[r2SCANh+SOC] lead cadmium tin sulfide Pb2CdSn2S5 [#166]: calculated Eg (direct) = 0.554 eV
[DFT (LDA)] CsGaPH [#156]: calculated Eg (direct) = 1.286 eV
[WC] ScAl2N3 [I-4m2], +2% uniaxial strain along [001]: calculated Eg (direct) = 2.301 eV
[TPSSh] β-Si3N4 [P63/m], +1.5% biaxial strain in the (0001) plane: calculated Eg (direct) = 5.630 eV; vs experiment: unstrained Si3N4 (cubic spinel, Fd-3m): band gap = 4.8 eV (powder, soft X-ray absorption and emission spectroscopy)
[DFT (LDA)] HfPt2S5Se [#156]: calculated Eg (direct) = 0.995 eV
[DFT-HSE06] Zn2Cd2Se2TeS [#1]: calculated Eg (direct) = 1.812 eV, reciprocal of the direction-averaged inverse hole effective mass = 0.298 m0
[revTPSS] TlAsF6 [#148]: calculated Eg (direct) = 5.145 eV
[DFT-HSE06] Cd2Zn2SeTe3 [#8], with the lattice vectors of Mg2Zn2SeTe3: calculated Eg (direct) = 1.558 eV
[DFT-PBEsol] Zn2Si2PAs3 [#5], biaxial ε∥ = +2%, (001) plane: calculated Eg (direct) = 1.047 eV
[HISS] Ga6Se5S [#156], at 3 GPa: calculated Eg (direct) = 2.301 eV
[HSE06+D3(BJ)] Zr3SSe5 [#156], biaxial ε∥ = -1%, (0001) plane: calculated Eg (direct) = 1.539 eV, strain energy = 2.279 meV per atom, average in-plane normal stress (+ tensile, − compressive) = -1.598 GPa
[DFT (LDA)] magnesium cadmium zinc sulfide MgCdZnS3 [#186]: calculated Eg (direct) = 1.670 eV
[DFT-r2SCAN] Sr4Sb2O [I4mm], -2% uniaxial strain along [001]: calculated Eg (direct) = 1.471 eV
[revPBE0] Al4Se3S3 [#8], uniaxial strain ∥ [001]: -0.5%: calculated Eg (direct) = 3.204 eV
[DFT-PBEsol] Mg2PbSiSb4 [#82], biaxial ε∥ = -1.6%, (001) plane (remark: doubtful: the gap is so narrow that the bands may be crossed or inverted): calculated Eg (direct) = 0.261 eV
[r2SCANh] Al2NP [#31]: calculated Eg (direct) = 1.215 eV